First-principles data

compound & space group & system & method & remark & result & measured \\
\hline
Ba2TaS2Se2 & I4/mmm & (100) surface, 11.9 Å film & HSE06 & doubtful: it includes the strain energy of another functional's geometry & specific surface energy 0.50 J m-2 & - \\
magnesium orthovanadate & R$\bar{3}$m & - & HSE06 & - & volume per atom 11.1 A^3/atom & - \\
ordered Cd$_{0.4}$Hg$_{0.6}$Te & Imm2 & - & HSE06 & - & volume per atom 35.4 A^3/atom & - \\
manganese(II) nitride & I4/mmm & bismuth substituting for manganese (5-fold site), substitution level 1/24 & PET-OMat-S (machine-learned potential) & - & substitutional energy 4.69 eV & - \\
In6AsSb5 & Amm2 & (110) surface, 8.4 Å film & HSE06 & doubtful: it includes the strain energy of another functional's geometry & specific surface energy 0.32 J m-2 & - \\
Ta$_2$Co$_3$Sn(10$\bar{1}$0) & P6$_3$/mmc & slab thickness = 8.6 Å & r2SCAN & - & specific surface energy 2.92 J m-2 & - \\
WRu3Ge2 & P4/mmm & - & r2SCAN & - & volume per atom 13.9 A^3/atom & - \\
Sr$_2$Ag(101) & I4/mcm & slab thickness = 15.8 Å & HSE06 & doubtful & density of electronic states g(E) within roughly 0.2 eV on either side of the Fermi level 0.658 states/eV per atom & - \\
TaV$_2$Fe$_3$ & P4/mmm & - & r2SCAN+rVV10 & - & ΔH$_f$ 0.05 eV atom⁻¹ & - \\
iron chromium sulfide & C2/m & - & SCAN+rVV10 & doubtful: it includes the strain energy of another functional's geometry & ΔH$_f$ -0.60 eV atom⁻¹ & FeCr2S4 (Fd-3m): formation enthalpy = -488.4 kJ/mol (powder, 298.15 K, solid-state galvanic cell EMF) \\
Nb4Mo4O19N & I4mm & - & r2SCAN & - & density of electronic states g(E) within roughly 0.4 eV on either side of the Fermi level 0.272 states/eV per atom & - \\
VTlF$_2$ & - & thin film exposing the (11$\bar{2}$0) face, ~10 Å thick, indexed on the ordered crystal's axes, outermost Tl replaced by Ga & HSE06 & - & total magnetic moment per atom 0.75 μB/atom & - \\
YCu$_2$Sb$_2$S$_2$O$_4$ & I4/mmm & neutral antimony vacancy, calculated in a cell of 44 atoms & LDA & - & density of electronic states g(E) within roughly 0.4 eV on either side of the Fermi level 0.371 states/eV per atom & - \\
ScRhGa$_5$ & P4/mmm & gold substituting for rhodium, substitution level 1/4 & HSE06 & - & density of electronic states g(E) within roughly 0.4 eV on either side of the Fermi level 0.255 states/eV per atom & - \\
BiAsS$_3$(010) & Pnma & slab thickness = 5.7 Å & PBEsol & - & mean nearest-neighbour distance 2.357 Å; film thickness measured between the outermost atomic centers 6.149 Å; minimum atomic pair distance r$_{min}$ 2.209 Å & - \\
CrPtNi$_3$(100) & C2/m & slab thickness = 6.3 Å & r2SCAN & - & mean nearest-neighbour distance 2.392 Å; film thickness measured between the outermost atomic centers 4.795 Å; minimum atomic pair distance r$_{min}$ 2.297 Å & - \\
Au$_8$Cu$_3$ & C2/m & neutral gold vacancy (site 4 of 4), calculated in a cell of 33 atoms & HSE06 & - & density of electronic states g(E) within roughly 0.4 eV on either side of the Fermi level 0.242 states/eV per atom & - \\
Ru$_3$IrCo$_3$ & P3m1 & iron substituting for cobalt (site 6 of 6), x_Fe = 16.7% & LDA & - & density of electronic states g(E) within roughly 0.4 eV on either side of the Fermi level 1.204 states/eV per atom; spin polarization near the Fermi level -8.78 % & - \\
CsYMnBr6 & P312 & (11-20) surface, 14.0 Å film & r2SCAN+rVV10 & - & total magnetic moment per atom 0.56 μB/atom & - \\
Y$_5$CuTe$_4$(110) & I4/m & slab thickness = 13.4 Å & PBEsol & doubtful: the average over energy may be far from the value at the Fermi level itself, and can even change the other way & density of electronic states g(E) within roughly 0.2 eV on either side of the Fermi level 0.501 states/eV per atom & - \\
CaSc$_2$Zn$_9$ & C2/m & - & HSE06 & - & density of electronic states g(E) within roughly 0.4 eV on either side of the Fermi level 0.419 states/eV per atom & - \\
MnCo$_4$Ga$_3$ & R$\bar{3}$m & aluminum substituting for gallium (14-fold site), substitution level 1/12 & PBEsol+DMFT & - & largest long-lived d-shell local moment in the paramagnetic state 3.358 Bohr magnetons; maximum instantaneous local moment of a d shell 3.551 Bohr magnetons & - \\
ZrSbSe(100) & Immm & slab thickness = 9.4 Å & LDA & - & workfunction 4.29 eV & - \\
U$_3$Pd$_3$Sb$_4$ & I$\bar{4}$3d & silicon substituting for antimony, x_Si = 12.5% & TASK & doubtful: the moment doesn't fit the electron count, so bands are partly filled on this k-mesh & net spin magnetisation per cell 12.4 Bohr magnetons; maximum site-projected spin moment 2.235 Bohr magnetons & - \\